We ran MACE-MPA-0 (machine-learned potential) on trigonal Pd2AuCuSn4 (P-31m, No. 162) and found that its mean atomic volume is 21.2 Å3/atom.
When MgLuAg2 (P4/mmm) is calculated with PBEsol, the mean atomic volume is 19.8 Å3/atom.
When cubic Ba2GaVO6 (Fm-3m, No. 225) is calculated with HSE06, the mean atomic volume is 12.2 Å3/atom.
We ran HSE06 on monoclinic Cs2KInH4 (Cm, No. 8) and found that its mean atomic volume is 27.1 Å3/atom.
When orthorhombic Ca3GdNP2 (Immm, No. 71) is calculated with optPBE-vdW, the mean atomic volume is 22.8 Å3/atom.
When orthorhombic NbPt2 (Immm, No. 71) is calculated with MACE-MPA-0 (machine-learned potential), the mean atomic volume is 16.3 Å3/atom. In experiments on it, the volume is 15.60 Å³/atom (diffraction).
When orthorhombic IrSeBr (Pmmn, No. 59) (pressurized to 3 GPa) is calculated with r²SCAN+D3(BJ), the mean atomic volume is 21.6 Å3/atom.
We ran r2SCAN on TlSe-type In0.5Ga0.5Te (I4/mcm, No. 140) and found that its mean atomic volume is 30.9 Å3/atom.
When trigonal La2GeBr2 (P-3m1, No. 164) is calculated with PET-OMAD-S+D3(BJ) (machine-learned potential) (remark: doubtful: it relaxed to a cell whose proportions differ from the given one's by over 8%), the mean atomic volume is 30.0 Å3/atom.
When Ca3Ti2O7 (Cmc21) (at 5 GPa) is calculated with PBEsol, the mean atomic volume is 11.4 Å3/atom.
When tetragonal YNi2B2C (I4/mmm, No. 139) is calculated with PBEsol, the mean atomic volume is 10.6 Å3/atom.
We ran r2SCAN on tetragonal Sr4Hf3O10 (I4/mmm, No. 139) (pressurized to 10 GPa) and found that its mean atomic volume is 13.6 Å3/atom.
When tetragonal TiAg (P4/mmm, No. 123) is calculated with HSE06, the mean atomic volume is 17.0 Å3/atom. In experiments on TiAg (P4/mmm), the volume is 17.17 Å³/atom (diffraction).
We ran MACE-MPA-0 (machine-learned potential) on CaLa2TiO6 (R-3) and found that its mean atomic volume is 13.9 Å3/atom.
When trigonal GaB2NP2 (P3m1, No. 156) is calculated with SevenNet-0 (machine-learned potential), the mean atomic volume is 12.0 Å3/atom.
We ran PET-OMat-S (machine-learned potential) on VMo8 (I4/mmm) (+2.4% biaxial strain in the (001) plane) and found that its mean atomic volume is 16.0 Å3/atom.
We ran rVV10 on TiVPb2S8 (P-3m1) and found that its mean atomic volume is 22.0 Å3/atom.
When Sc5Ga3N8 (P2/m) is calculated with PET-OMat-S (machine-learned potential), the mean atomic volume is 10.9 Å3/atom.
We ran r2SCAN on ScTe4 (P4/mcc) and found that its mean atomic volume is 32.2 Å3/atom.
We ran MACE-MPA-0 (machine-learned potential) on monoclinic GaAl6NAs6 (Cm, No. 8) (uniaxial strain ∥ [100]: -1.2%) and found that its mean atomic volume is 21.2 Å3/atom.
When orthorhombic PdCu4 (Immm, No. 71) is calculated with r2SCAN, the mean atomic volume is 12.2 Å3/atom. In experiments on PdCu4 (P42/m), the volume is 12.44 Å³/atom (diffraction).
When triclinic As2S3 (P-1, No. 2) (-1% equibiaxial strain in (001)) is calculated with HSE06+D3, the mean atomic volume is 25.3 Å3/atom. As measured, unstrained As2S3 (P-1) has a volume of 24.42 Å³/atom (diffraction).
We ran PBEsol on tetragonal Hf2Pt2Co2ZnGa (P-4m2, No. 115) and found that its mean atomic volume is 14.7 Å3/atom.
When orthorhombic MgV2O4 (Cmcm, No. 63) (spin-restricted) is calculated with PBEsol, the mean atomic volume is 8.9 Å3/atom. Experiment gives MgV2O4 (Fd-3m) a volume of 10.66 Å³/atom (diffraction).
When tetragonal TiTa7 (P4/mmm, No. 123) is calculated with r2SCAN, the mean atomic volume is 18.0 Å3/atom.
When TaNbCr4Mo2 (P-4m2) is calculated with PBEsol, the mean atomic volume is 13.8 Å3/atom.
We ran HSE06 on α-cristobalite SiO2 and found that its mean atomic volume is 15.1 Å3/atom. Experimentally, it has a volume of 14.36 Å³/atom (301 K, diffraction).
We ran CHGNet 0.3.0 (machine-learned potential) on AlGa3O6 (R3) (+1% biaxial strain in the (0001) plane) and found that its mean atomic volume is 9.8 Å3/atom.
We ran r2SCAN on orthorhombic TiAlMo5 (Fmm2, No. 42) and found that its mean atomic volume is 15.6 Å3/atom.
We ran PBEsol on tetragonal Co3Ni2Si5 (P4/mmm, No. 123) and found that its mean atomic volume is 10.6 Å3/atom.
When tetragonal EuAgTeF (P4/nmm, No. 129) is calculated with PBEsol, the mean atomic volume is 21.0 Å3/atom.
We ran WC on cubic Cr3In (Pm-3n, No. 223) and found that its mean atomic volume is 13.3 Å3/atom.